Computed values

1. S3 Sb2 Sc2 Se1 Te2, freestanding sheet: PET-OMat-S (machine-learned potential) (remark: without LO-TO splitting) highest Γ-point phonon frequency 293 cm^-1
2. As1 B1 C2 in Pmm2, No. 25: PBE (remark: doubtful: it includes the strain energy of another functional's geometry) formation energy per atom 0.62 eV atom⁻¹
3. B5 N3 Sb2 in R3m, No. 160: PBEsol mean density of states in a window of roughly ±0.2 eV centred on E$_F$ 0.173 states/eV per atom
4. Sb2 Se1 Te1 Th2 in P2$_1$/m, No. 11, at 3 gigapascals: AM05 mean density of states in a window of roughly ±0.4 eV centred on E$_F$ 0.538 states/eV per atom
5. Au4 In1 Sn1 in R3, No. 146: PET-OMAD-S (machine-learned potential) formation energy per atom -0.09 eV atom⁻¹
6. Au1 Hg1 in P6$_3$/mmc, No. 194: PBE formation energy per atom 0.00 eV atom⁻¹
7. O3-NaRhO$_2$ in R$\bar{3}$m, No. 166: HSE06@PBE calculated minimum direct band gap 3.271 eV; vs experiment: band gap 1.8 eV (298 K, UV-vis diffuse reflectance)
8. B5 Ga1 N3 P3 in P$\bar{6}$m2, No. 187: GLLB-SC calculated minimum direct band gap 1.019 eV
9. Al1 N6 Sc5 in C2/m, No. 12: PBE volume 11.0 Å³ per atom
10. Ba1 I1 In1 O2 in Cmcm, No. 63: PBEsol wavenumber of the lowest-lying optical phonon at the Brillouin zone centre (negative if imaginary) 50.19 cm^-1
11. La2 Lu1 O7 Ta1 in Cmmm, No. 65: RPBE (remark: doubtful: it includes the strain energy of another functional's geometry) formation energy per atom -3.14 eV atom⁻¹
12. V2S3O10 in C2/c: PBE+U unit cell dimension a 12.81 Å, b-axis lattice constant 8.164 Å, length of lattice vector c 7.498 Å, conventional unit-cell parameter β 105.8 °